Calculated properties

rutile SnO2 [P42/mnm], at 10 GPa / HSE06@PBE / calculated band gap 3.28 eV; vs observed: SnO2 (rutile, P42/mnm) at ambient pressure: band gap 3.8 eV (powder, UV-vis-NIR diffuse reflectance)
triclinic AlSe₂ [P1̄] / DD-r²SCANH / calculated band gap 2.36 eV
δ-GaSe [P6₃mc], under uniaxial strain of -2% in the [112̄0] direction / GW (G0W0@PBEsol) / calculated band gap 1.85 eV; vs observed: GaSe (P63mc): band gap 3.5 eV (film, 1 layer, 77 K, scanning tunnelling spectroscopy)
MnCo4Ga3 [R-3m] / HSE06 hybrid DFT / calculated band gap 0.00 eV
Sr2Zn2BiSbF2 [P4mm], on the lattice of Ba2Zn2BiSbF2 / HSE12s / calculated band gap 0.30 eV
MgZnO2 [P3m1] / HSE06 hybrid DFT / calculated band gap 3.52 eV; vs observed: MgZnO2 (alloy, P63mc): band gap 4.5 eV (film)
orthorhombic NiCoZrHf [Amm2], +2% biaxial strain in (001), no Poisson relaxation / HSE06 hybrid DFT / calculated band gap 0.00 eV
tetragonal SnNi₆Hf [P4/mmm] / r2SCAN meta-GGA / calculated band gap 0.00 eV